[HSE06] V₃AgS₆ (space group No. 148), (112̄0) surface, 10.9 Å film (remark: doubtful): computed min. direct gap = 0.226 eV
[HSE06] Cd₃Hg₂S₂Te₃ (space group No. 8), (010) surface, 8.8 Å film: computed min. direct gap = 1.938 eV
[HISS] In₂GaPSb₂ (space group No. 119), (100) surface, 10.9 Å film: computed min. direct gap = 1.230 eV
[rVV10] Sb6STe8 (space group Cm), sheet, 1 layer: computed min. direct gap = 0.889 eV
[HSE12] Al₂AsSb (space group No. 156), (112̄0) surface, 4.2 Å film: computed min. direct gap = 2.704 eV
[SCAN+rVV10] In₂GaP₂Sb (space group No. 119), (100) surface, 4.2 Å film: computed min. direct gap = 0.632 eV
[HSE06] Cd4ZnSeTe4 (space group Cm), (010) surface, 4.5 Å film: computed min. direct gap = 2.812 eV
[r2SCAN] Cd₅S₂SeTe₂ (space group No. 8), (010) surface, 8.7 Å film: computed min. direct gap = 1.870 eV
[PBEsol] KTcO₃ (space group No. 11), (001) surface, 19.6 Å film: computed min. direct gap = 0.906 eV
[PBEsol] YHOSe (space group P21/m), (010) surface, 13.8 Å film: computed min. direct gap = 2.477 eV
[HISS+SOC] ZrO₂ (space group No. 12), (010) surface, 7.4 Å film: computed min. direct gap = 5.912 eV; vs expt.: bulk ZrO2 (monoclinic, P21/c): smallest direct gap 5.3 eV (electron energy loss spectroscopy)
[rev-vdW-DF2] Ga₂SeS (space group No. 44), isolated sheet, 1 layer: computed min. direct gap = 2.270 eV
[HSE06] Ge₄SSe₂Te (space group No. 6), isolated sheet, 2 layers: computed min. direct gap = 1.615 eV
[GW (G0W0@PBEsol)] KRhSe₂ (space group No. 164), (101̄0) surface, 13.2 Å film: computed min. direct gap = 1.307 eV
[HSE06] Sc₂Ge₂Te₅ (space group No. 8), (010) surface, 11.7 Å film: computed min. direct gap = 1.762 eV
[HSE12] TlHfS₂F (space group No. 11), (010) surface, 7.3 Å film: computed min. direct gap = 3.674 eV